| Crystal | Space group | System | Theory | V/N [Å³/atom] | measured |
|---|---|---|---|---|---|
| Cd3SeTe2 | P3m1 | - | PET-OMAD-S (machine-learned potential) | 32 | - |
| SnGa4Se7 | Pc, #7 | uniaxial strain ε = -0.5% along [001] | PET-OMAD-S (machine-learned potential) | 26 | unstrained SnGa4Se7 (Pc): volume 26.25 Å³/atom (293 K, diffraction) |